Calculated properties

With r2SCAN+DMFT at 600 K with a fixed double counting, paramagnetic, we obtain for MnFeNi2B2 (P-42m) (double counting: fixed, bands: r2scan, kelvin: 600) a DMFT-calculated electronic gap of the paramagnet of 0.0 eV, a largest screened local moment along one axis from paramagnetic DMFT of 0.55 Bohr magnetons and a max. local √⟨m_z²⟩ (DMFT) of 1.98 Bohr magnetons.
With DFT-r2SCAN, we obtain for orthorhombic LaInO3 a mean atomic volume of 14 Å3/atom. Measurements on it find a volume of 13.97 Å³/atom (295 K, diffraction).
Calculations on Li2GeS3 (Cmc21) with evGW0 yield a calculated VBM–CBM gap of 4.6 eV.
With DFT-r2SCAN, we obtain for a (100)-oriented Pb3Ni3O11 surface (Pn-3) (spin-restricted) a surface energy of 1.1 J/m2.